DFT results

- Ge3C [P3m1, trigonal]: PET-OMat-S (machine-learned potential) volume 17.6 Å3/atom
- CoTi [Pm-3m, cubic]: MACE-MPA-0 (machine-learned potential) (remark: not the ground state) volume 13.3 Å3/atom
- ordered SrHf0.5Zr0.5O3 [I4/m, tetragonal]: MACE-MPA-0 (machine-learned potential) volume 14.2 Å3/atom
- InTe-II: PET-OMat-S (machine-learned potential) volume 31.1 Å3/atom [lab value: volume = 29.22 Å³/atom (diffraction)]